Computed values

r²SCAN predicts that a monoclinic Zn2Ni3SbO8(01-15) slab (C2/m) has a surface energy γ of 1.50 J m-2.

r²SCAN+U predicts that monoclinic Cu16Mg7VO32 (Cm) has an atomic volume of 11.2 A^3/atom.

HSE06 gives β-strontium aluminate (P6322) a computed energy gap of 5.16 eV. As measured, SrAl2O4 (P21) has an optical gap of 6.5 eV (onset of fundamental absorption in VUV spectra).

r²SCAN gives a rhombohedral Ca2Zn15Al2(11-20) slab (R-3m) a non-dissociative N2 adsorption energy with the r2SCAN functional of -0.27 eV.

r²SCAN predicts that monoclinic La3Mg3Ru2 (C2/m) has a bulk modulus of 45 GPa.

r²SCAN gives orthorhombic ScIrGe (Pnma) a theoretical density of 10.30 g/cm^3, a decomposition energy (negative if stable) of -68 meV atom⁻¹, an E_coh of 6.05 eV per atom and a DOS(E_F) of 0.24 per eV per atom.

r²SCAN gives trigonal ScHf2N3 (P-3m1) an atomic volume of 11.5 A^3/atom.

r²SCAN predicts that a dilute solid solution of strontium in orthorhombic ScHf3N (Pmn21) has a dilute heat of solution of Sr of 2.60 eV, a dissolution energy of strontium at saturation of 2.60 eV and a volume change per Sr solute atom of 10.4 Å³.

r²SCAN+rVV10 gives rhombohedral Mg4ZnSe5 (R3m) a Wulff shape flatness of 1, a weighted surface energy of the Wulff shape of 0.61 J m-2 and a sphericity Ψ of the equilibrium particle shape of 0.90.

r²SCAN+rVV10 predicts that the (33-1) surface of AgSn2Se3 (C2/m) has a surface energy γ of 0.43 J m-2.

r²SCAN+U predicts that AgNi7Ta16O48 (P-1) (remark: the magnetic order is undecided) has a net spin moment of 0.01 μB/atom.

r²SCAN+U gives triclinic Mg3V4(PO4)6 (P-1) an atomic volume of 11.0 A^3/atom.